First-principles data

Sr3Zn4Si2 (C2/m) by LDA → D(E) averaged from about 0.2 eV below to about 0.2 eV above E_F 0.411 states/eV per atom
La2FeRhO6 (R-3) by HSEsol → total magnetic moment per atom 0.50 μB/atom
Zn3S2Se (P63mc), at a pressure of 4 GPa by PBEsol (remark: without LO-TO splitting) → ω_max(Γ) 358 1/cm
Nb3MnSi2Sn2 (P-6m2) by PET-OMat-S (machine-learned potential) (remark: without LO-TO splitting) → ω_max(Γ) 421 1/cm
CABB double perovskite, at a pressure of 4.5 GPa by PBEsol → calculated E_g 0.88 eV; vs measured: Cs2AgBiBr6 (cubic double perovskite, Fm-3m) at ambient pressure: band gap = 2.22 eV (powder, UV-Vis absorption)
A15 V3Pd (Pm-3n), under uniaxial strain of +1% in the [111] direction by r2SCAN → average volume per atom 13.7 Å³/atom; vs measured: unstrained V3Pd (Pm-3n): volume = 13.96 Å³/atom (diffraction)
GaTlF6 (R-3) by HSE06 (remark: doubtful: it includes the strain energy of another functional's geometry) → heat of formation -2.31 eV per atom
MgIr2Pb2 (Pmmn) by MS1 → D(E) averaged from about 0.2 eV below to about 0.2 eV above E_F 0.436 states/eV per atom
InGaPAs (Pmm2) by rSCAN → calculated direct band gap 0.699 eV
Ti6CuP2 (P-62m) by HSE06 → min. optical phonon freq. at Γ (imag. as negative) 160.8 1/cm
Fe5GaSi2 (I4/mmm) by PBEsol → isotropic shear modulus μ (Hill approximation) 144.6 GPa, VRH Young's modulus 364.0 GPa, elastic constant C11 398.8 GPa, elastic constant C12 183.1 GPa, elastic constant C13 174.6 GPa, elastic constant C33 403.1 GPa
LaCuAg3Si2 (Amm2), +3% equibiaxial strain in (001) by PET-OMat-S (machine-learned potential) → average volume per atom 18.9 Å³/atom